Calculated properties

When unstrained Co0.25Pt0.75 (Pm-3m) is measured, the saturation moment per atom is 0.7 μB. With HSE, we obtain for CoPt3 (space group Pm-3m) (+2.4% shear strain between [110] and [001]) a magnetic moment per atom of 0.8 Bohr magnetons per atom.
With HSE12s, we obtain for TlNi₂Fe₂ (space group R3̄m) a magnetic moment per atom of 1.6 Bohr magnetons per atom.
Calculations on L12 NiPt₃ (space group Pm3̄m) (+4.5% shear strain between [110] and [001]) with r²SCAN (remark: doubtful) yield a magnetic moment per atom of 0.4 Bohr magnetons per atom.
Calculations on CoFeNb₁₀ (space group I4/mmm) with HSEsol yield a magnetic moment per atom of 0.1 Bohr magnetons per atom.
Calculations on Al₄Fe₅Si (space group P4/mmm) (-3% biaxial strain in the (110) plane) with TM yield a magnetic moment per atom of 0.2 Bohr magnetons per atom.
Calculations on rutile MoO2 (space group P42/mnm) with PBEsol+SOC yield a magnetic moment per atom of 0.6 Bohr magnetons per atom.
Calculations on CrRb₂F₄ (space group I4/mmm) with r2SCAN+rVV10 yield a magnetic moment per atom of 0.6 Bohr magnetons per atom.
With PBEsol+SOC, we obtain for Mn₇Pd (space group Fm3̄m) (remark: doubtful: the cells may be in different spin or electronic states, so their differences needn't come from the stated change) a magnetic moment per atom of 0.3 Bohr magnetons per atom.
With GGA-PBEsol, we obtain for nickel(II) tungstate (space group P2/c) (+3% biaxial strain in the (100) plane, other dimensions held) (remark: not the ground state) a magnetic moment per atom of 0.3 Bohr magnetons per atom.
Calculations on Co₂TaMg (space group P4/mmm) (+1.6% biaxial strain in the (001) plane) with r²SCAN yield a magnetic moment per atom of 0.3 Bohr magnetons per atom.
With optB86b-vdW, we obtain for Al₂Co₂Ti (space group I4/mmm) (at 6 GPa) a magnetic moment per atom of 0.5 Bohr magnetons per atom.
Calculations on Co3Ge (space group Pm-3m) with WC yield a magnetic moment per atom of 0.8 Bohr magnetons per atom.
With r²SCAN, we obtain for TiCu2 (space group Fd-3m) a magnetic moment per atom of 0.7 Bohr magnetons per atom.
With r²SCAN, we obtain for Pd₂Co₃La (space group Cmmm) (-2% uniaxial strain along [010]) a magnetic moment per atom of 0.8 Bohr magnetons per atom.
With AM05, we obtain for GaPtRhMn (space group F4̄3m) a magnetic moment per atom of 1.1 Bohr magnetons per atom.
With HSE, we obtain for Co₂MnGd₂ (space group Immm) (remark: doubtful: it relaxed to a cell whose proportions differ from the given one's by over 8%) a magnetic moment per atom of 1.7 Bohr magnetons per atom.
With HSE12s, we obtain for CoAuNa₂O₄ (space group Cm) a magnetic moment per atom of 0.0 Bohr magnetons per atom.
Calculations on CoAg2Cu (space group P4/mmm) with optPBE-vdW yield a magnetic moment per atom of 0.4 Bohr magnetons per atom.
Calculations on Al₂NiCo₂ (space group R3m) with HSE yield a magnetic moment per atom of 0.8 Bohr magnetons per atom.
Calculations on BaRuFeO6 (space group P312) with HSE (remark: doubtful) yield a magnetic moment per atom of 0.0 Bohr magnetons per atom.
Calculations on CoYSi₂ (space group Cmcm) (on the lattice of LaCoSi2) with r²SCAN yield a magnetic moment per atom of 0.2 Bohr magnetons per atom.
With r²SCAN, we obtain for Bi₂Mn₂Ba (space group I4/mmm) (at 1.5 GPa) a magnetic moment per atom of 0.0 Bohr magnetons per atom.
With BEEF-vdW, we obtain for antiperovskite PdCo₃N a magnetic moment per atom of 1.1 Bohr magnetons per atom.
With GGA-PBEsol, we obtain for AgCo₂Ru (space group P3m1) (at 9 GPa) a magnetic moment per atom of 0.7 Bohr magnetons per atom.